rhombohedral yttrium orthoaluminate (space group No. 155) by GGA-PBE → volume 11.7 A^3/atom; vs experimental value: YAlO3 (P63/mmc): volume 12.34 Å³/atom (diffraction)
monoclinic ordered Ga<sub>0.75</sub>Al<sub>0.25</sub>N (space group No. 12) by r²SCAN → volume 9.1 A^3/atom
tetragonal ordered Hf<sub>0.5</sub>Zr<sub>0.5</sub>Se<sub>2</sub> (space group No. 125) by GGA-PBE → electron effective mass 0.56 m0
tetragonal cadmium zinc telluride Cd<sub>2</sub>ZnTe<sub>3</sub> (space group No. 119), under uniaxial strain of -1% in the [001] direction by PET-OMAD-S+D3(BJ) (machine-learned potential) → lowest optical phonon frequency at Γ (imaginary shown as negative) 33.07 cm⁻¹
HfSTe, nanosheet, biaxially strained in plane by +0.5% by MACE-MPA-0 (machine-learned potential) (remark: without LO-TO splitting) → top zone-centre optical mode 260 cm⁻¹
tetragonal strontium iron oxide SrFeO<sub>2</sub> (space group No. 123), magnetic ordering: ferromagnetic by WC (remark: doubtful) → volume 13.0 A^3/atom; vs experimental value: SrFeO2 (P4/mmm): volume 13.84 Å³/atom (diffraction)
monoclinic ordered Sn<sub>0.375</sub>Si<sub>0.625</sub> (space group No. 6) by GGA-PBEsol → volume 24.9 A^3/atom
tetragonal VSi<sub>5</sub>C<sub>6</sub> (space group No. 115) by GGA-PBE → volume 10.7 A^3/atom